Benchmark for LaRhC2 (P41)

Lattice constant c. In the lab it is 15.331 Å (tetragonal CeRhC2-type, powder XRD). Calculations give 15.32 Å with r2SCAN.

Lattice constant a. Experiment gives 3.97 Å (tetragonal CeRhC2-type, powder XRD). Calculations give 3.981 Å with r2SCAN.